When orthorhombic MnCo5Ga6 (space group Immm) is calculated with PBEsol, the bulk elastic modulus is 159 GPa. We ran HSE06 on the (10-10) surface of Li4BaBi2 (space group R-3m) (4.2 Å film) (remark: doubtful: it includes the strain energy of another functional's geometry) and found that its γ_surf is 0.6 J m-2. When the (110) surface of Ca2Ti3O8 (space group C2/m) (10.4 Å film) is calculated with SevenNet-l3i5+D3(BJ) (machine-learned potential), the γ_surf is 1.1 J m-2. When the hexagonal FrSnAs (10-10) surface (space group P63mc) (11.0 Å film) is calculated with BEEF-vdW (remark: doubtful: it includes the strain energy of another functional's geometry), the γ_surf is 0.4 J m-2. We ran PET-OMat-S (machine-learned potential) on orthorhombic Cd6Se4TeS (space group C222) and found that its formation energy is -0.6 eV per atom. We ran PBEsol on the tetragonal Mg4CuO5 (110) surface (space group I4/mmm) (8.4 Å film) (remark: doubtful) and found that its γ_surf is 0.9 J m-2. When LaAuO (space group P4/nmm) is calculated with MS-PBEl, the harmonic average of the effective mass of holes over crystal directions is 0.597 m_e. We ran PBEsol on the (11-20) surface of Ir2Cu3Al3 (space group P3m1) (8.3 Å film) and found that its DOS near EF (about ±0.2 eV) is 0.417 states/eV per atom. We ran PBEsol on the orthorhombic ScHfNi (001) surface (space group Pnma) (15.3 Å film) and found that its DOS near EF (about ±0.2 eV) is 0.941 states/eV per atom. We ran MACE-MPA-0+D3(BJ) (machine-learned potential) on orthorhombic Cs2MgBrCl3 (space group Immm) and found that its GH is 8.90 GPa, its Hill Young's modulus EH is 23.38 GPa, its ω_max(Γ) of the simulation cell is 256.6 1/cm, its mixing enthalpy with respect to I4/mmm Cs2MgCl4 and I4/mmm Cs2MgBr4 is 15.49 meV atom⁻¹, its νH is 0.313 and its polycrystalline longitudinal sound velocity is 3.093 km s⁻¹. We ran PBEsol on Pb2Ta2O7 (space group C2/m) and found that its me* is 1.01 m_e. We ran r2SCAN on a neutral Ni vacancy in Ti2CoNi2Si4 (space group P-3m1) (36-atom cell) and found that its mean outward NN displacement Δr around the defect is -0.058 Å and its greatest distance moved by any host atom is 0.266 Å. When the (100) surface of LiSr2RuO6 (space group I4/m) (10.9 Å film) is calculated with PBEsol, the electron work function is 5.8 eV. When the point defect Bi_Mo in trigonal TaWMo2N4 (space group P-3m1) (1 in 8) is calculated with r2SCAN, the substitution energy E_sub is 6.0 eV. We ran PBEsol on the point defect S_O (site 1 of 4) in orthorhombic ordered Ba0.5Ca0.5SnO3 (space group Pmn21) (1 in 24) and found that its calculated maximum gap around the Fermi energy is 1.143 eV and its calculated E_gap (HOMO-LUMO) is 1.143 eV. When the tetragonal W2RuNi (100) surface (space group I4/mmm) (7.6 Å film) is calculated with MS1, the electron work function is 4.6 eV. We ran PBEsol on the triclinic Au5BiS4 (100) surface (space group P-1) (8.1 Å film) and found that its γ_surf is 0.2 J m-2. When a nanosheet of monoclinic WSnS2Se2 (space group Cm) (1 layer) is calculated with r²SCAN+SOC, the DOS near EF (about ±0.2 eV) is 0.306 states/eV per atom. When the hexagonal Ir3Ni (11-20) surface (space group P-6m2) (5.4 Å film) is calculated with r2SCAN, the mean nearest-neighbour distance is 2.509 Å, the z_max − z_min of the slab's atomic positions is 3.922 Å and the smallest interatomic separation is 2.447 Å. We ran HSE06 on monoclinic LiSrBO3 (space group P21/c) and found that its lattice constant a is 6.591 Å, its lattice constant b is 6.640 Å, its unit cell dimension c is 7.790 Å and its interaxial angle β in the conventional cell is 123.7 deg. Experimentally, it has a = 6.476, b = 6.684 Å (diffraction, on the paper's own axes). When monoclinic K2BF6 (space group Cm) is calculated with TM, the DOS near EF (about ±0.2 eV) is 0.466 states/eV per atom. We ran r²SCAN+SOC on the rhombohedral La2GaTe (11-20) surface (space group R-3m) (8.6 Å film) (remark: doubtful: it includes the strain energy of another functional's geometry) and found that its γ_surf is 0.9 J m-2. We ran r2SCAN on trigonal RuCoCu2Al6 (space group P3m1) and found that its formation energy is -0.4 eV per atom. When the point defect Se_S (site 4 of 8) in triclinic Ta2WSnS8 (space group P1) (1 in 16) is calculated with optB88-vdW (remark: doubtful: it includes the strain energy of another functional's geometry), the substitution energy E_sub is 0.5 eV. When a film, in (100) orientation, of SrMgAg (about 9 Å thick (on the ordered crystal's own axes)) is calculated with SCAN+rVV10, the DOS near EF (about ±0.2 eV) is 0.538 states/eV per atom. We ran r2SCAN on the hexagonal diiron silicide (10-10) surface (space group P-62m) (5.6 Å film) and found that its DOS near EF (about ±0.2 eV) is 0.649 states/eV per atom, its spin polarization near the Fermi level is -34.42 % and its maximum site-projected spin moment is 2.791 μB. When Ruddlesden-Popper distrontium stannate (space group I4/mmm) is calculated with SevenNet-0 (machine-learned potential), the cell volume per atom is 15 Å³ per atom. When the monoclinic Pd5Al2 (001) surface (space group C2/c) (7.1 Å film) is calculated with AM05, the electron work function is 4.4 eV. When orthorhombic Sc2Nb2BiAs (space group Cmcm) is calculated with r2SCAN, the volumetric mass density is 7.586 g/cc, the mean nearest-neighbour distance is 2.855 Å, the lattice constant a is 5.693 Å, the lattice constant b is 15.07 Å, the unit cell dimension c is 5.710 Å and the mean Bi–neighbor distance (9 nearest neighbors) is 2.921 Å. When the neutral point defect Co_Fe (site 4 of 5) in monoclinic Fe5Co3Pt8 (space group Pm) (32-atom cell, from the pure elements) is calculated with LDA (remark: doubtful: it includes the strain energy of another functional's geometry), the formation energy E_f is 0.3 eV. We ran PET-MAD-S 1.6 (machine-learned potential) on orthorhombic BaMg2AgSi (space group Fmm2) and found that its cell volume per atom is 25 Å³ per atom. When a (001) film of BaSnBi2 (about 9 Å thick (on the ordered crystal's own axes), with As for the outermost Bi) is calculated with r2SCAN (remark: doubtful: the cells may differ in a second way, such as a distortion that only some of them made, so their differences needn't come from the stated change), the DOS near EF (about ±0.2 eV) is 0.516 states/eV per atom.